DFT results

compound	space group	case	functional	remark	result	measured
NaPb	P4/mmm, No. 123	-	PET-MAD-S 1.6 (machine-learned potential)	-	average volume per atom 28 A^3/atom	NaPb (I41/acd): volume = 31.04 Å³/atom (diffraction)
h-BN-type magnesium oxide	-	starting prototype: wurtzite	DFT (LDA)	-	average volume per atom 11 A^3/atom	MgO (Fm-3m): volume = 9.35 Å³/atom (300 K, diffraction)
In3PAs2	I-4m2, No. 119	-	PET-OMat-S (machine-learned potential)	-	formation energy per atom -0.2 eV per atom	-
CsKAgInCl6	P42/mmc, No. 131	-	DFT-PBEsol	-	formation energy per atom -1.4 eV per atom	-
WSTe	R3m	-	PBE+D3(BJ)	-	average volume per atom 21 A^3/atom	-
anti-K2NiF4-type Ca4Bi2O	-	-	DFT-PBEsol	-	lowest q = 0 optical phonon frequency ν_opt (minus sign if imaginary) 59.64 cm⁻¹	-
PbGe2SiO8	P3, No. 143	-	DFT-PBE	-	electron effective mass 0.76 m_e	-
MoPb2	P6222, No. 180	-	DFT-r2SCAN	-	Voigt–Reuss–Hill shear modulus 43.80 GPa; E_VRH 114.5 GPa; elastic stiffness constant C11 136.9 GPa; elastic stiffness constant C12 61.88 GPa; elastic stiffness constant C13 77.07 GPa; elastic stiffness constant C33 213.3 GPa	-
1T-titanium diselenide	P-3m1, No. 164	external pressure of 1.5 GPa	r2SCAN+D3(BJ)	-	unit cell dimension a 3.513 Å; c-axis lattice parameter 5.875 Å; theoretical density 5.443 g/cc; average nearest-neighbor distance ⟨dNN⟩ 2.536 Å; distance from titanium to the closest atom in its first coordination shell 2.536 Å; longest Ti–neighbour distance in the first coordination sphere 2.536 Å	TiSe2 (CdI2 type, P-3m1) at ambient pressure: a = 3.548, c = 5.998 Å; TiSe2 (hexagonal, P-3m1) at ambient pressure: density = 5.26 g/cm³
Sn3Ge2SiN8	Pm, No. 6	-	SevenNet-l3i5 (machine-learned potential)	without LO-TO splitting	highest phonon wavenumber at q = 0 (without LO–TO splitting) 824 cm⁻¹	-
bismuth telluride	R-3m, No. 166	-	DFT-HSE06	-	calculated direct band gap 0.567 eV	smallest direct gap = 0.18 eV
rhombohedral BiAlO3	R3c, No. 161	-	PBE0@PBE	-	calculated energy gap 4.9 eV	-
InGa2AlSe4	P3m1, No. 156	biaxially strained by -1% in the (0001) plane	PBE+D3(BJ)	-	calculated direct band gap 1.082 eV	-
nickel	Im-3m, No. 229	external pressure of 2.5 GPa	DFT-PBEsol	-	DOS within ~0.2 eV of EF 1.812 states/eV per atom; ⟨vF⟩ 2.938 10⁵ m/s	-
KLaZrTiO6	P2/m, No. 10	-	PBE+U	-	electron effective mass 0.76 m_e	-
Cd2AsCl	P3m1, No. 156	biaxially strained by -2.4% in the (0001) plane	DFT-PBE	-	strain component in the direction normal to (0001) 2.441 %	-
Pb3GeSe4	Pm-3m, No. 221	-	PET-MAD-S 1.6 (machine-learned potential)	-	B0 50 GPa	-
ZrNbF6	I4/mmm	-	DFT-PBEsol	-	theoretical density 3.508 g/cc; average nearest-neighbor distance ⟨dNN⟩ 2.065 Å; unit cell dimension a 5.841 Å; c-axis lattice parameter 8.270 Å; mean bond length between the Nb site and its 6 nearest neighbours 2.067 Å	-
Ta3WSi2	C2, No. 5	-	optB88-vdW	doubtful: it includes the strain energy of another functional's geometry	formation energy per atom -0.3 eV per atom	-
LaHfNO2	I212121, No. 24	-	DFT-HSE06	-	calculated direct band gap 3.871 eV	LaHfNO2 (Pnma): band gap = 3.35 eV
InGaO3	R3c, No. 161	biaxially strained by -1% in the (10-10) plane	MACE-MPA-0 (machine-learned potential)	-	E_strained − E_unstrained 1.862 meV per atom; average of the two in-plane principal stresses (tension taken as positive) -2.628 GPa	-
ZrBr3	P63/mcm	+2.4% biaxial strain in the (11-20) plane	r2SCAN+rVV10	doubtful	DOS within ~0.2 eV of EF 0.320 states/eV per atom	-
Zr2TiC3	P-3m1	-	DFT-PBE	-	formation energy per atom -0.9 eV per atom	-
PtPdNi2	P4mm, No. 99	-	EAM (force field)	-	B0 190 GPa	-
BaAl2ZrO6	I-42m	-	HSE06@PBE	-	calculated energy gap 4.8 eV	-
clinoenstatite (magnesium metasilicate)	-	+2.4% [100] uniaxial strain	PET-OMat-S (machine-learned potential)	-	E_strained − E_unstrained 3.418 meV per atom; uniaxial stress (tension positive) 4.316 GPa	-
TiPtS4	P-3m1, No. 164	-	SevenNet-0 (machine-learned potential)	doubtful: it includes the strain energy of another functional's geometry	formation energy per atom -0.8 eV per atom	-
theta-Al2Cu	I4/mcm	at 3 GPa	DFT-PBEsol	-	DOS within ~0.2 eV of EF 0.331 states/eV per atom; isotropically averaged Drude plasma energy 8.767 eV; ħω_p,ab 8.598 eV; ωp ∥ c 9.096 eV; ρ × λ (directional average) 7.539 10⁻¹⁶ Ω m²; product of resistivity and electron mean free path in the ab plane 8.021 10⁻¹⁶ Ω m²	-
strontium titanate	P4mm, No. 99	-	RPBE	doubtful: it includes the strain energy of another functional's geometry	formation energy per atom -2.9 eV per atom	SrTiO3 (Pm-3m): formation enthalpy = -398.9 kcal/mol
Mn3Co3Ni4	P4mm	-	DFT-PBE	-	unit cell dimension a 2.475 Å; c-axis lattice parameter 17.93 Å; theoretical density 8.719 g/cc; average nearest-neighbor distance ⟨dNN⟩ 2.471 Å	-
NbZrAlN3	I4mm, No. 107	-	DFT-r2SCAN	-	DOS within ~0.4 eV of EF 0.264 states/eV per atom	-
TlO4Cl	F-43m, No. 216	biaxially strained by +2.25% in the (110) plane	GW (G₀W₀@PBE)	-	calculated direct band gap 6.994 eV	-